Calculated properties

Na2TlNbO4 in I-42m, #121, biaxial ε_∥ = -1%, (001) plane by r2SCAN+D3(BJ) => atomic volume 16.1 Å³/atom
CH2ClF in P21 by rVV10 (remark: doubtful: two programs disagree under rVV10) => atomic volume 12.8 Å³/atom [experiment: volume 13.39 Å³/atom (30 K, diffraction)]
Sn7Ge in I-42m by LDA => atomic volume 25.1 Å³/atom
TeSe2 in C2, #5, biaxial ε_∥ = -2.25%, (010) plane by r2SCAN+D3(BJ) => atomic volume 28.4 Å³/atom
Bi3SbSe2Te4 in R3m by HSE06+D3(BJ) => atomic volume 30.0 Å³/atom
HfTi3Si2C6 in P3m1, #156, biaxial ε_∥ = +0.75%, (0001) plane by PET-OMat-S (machine-learned potential) => atomic volume 12.9 Å³/atom
In2Ga2P3As in R3m by HISS => atomic volume 23.2 Å³/atom
PdNiAuIn in Pmmm by PBEsol => atomic volume 15.3 Å³/atom
ScInAl2N4 in R-3m, #166, biaxial ε_∥ = -3.6%, (0001) plane by LDA => atomic volume 9.3 Å³/atom
Hf2Ti2GeSi in P4mm, #99 by HSE06 => atomic volume 17.4 Å³/atom
MoAl3Cu2 in P4/mmm by PET-MAD-S 1.6 (machine-learned potential) => atomic volume 13.7 Å³/atom
HfAg2 in P4/nmm, #129, at p = 7.5 GPa by PET-OMat-S (machine-learned potential) => atomic volume 18.1 Å³/atom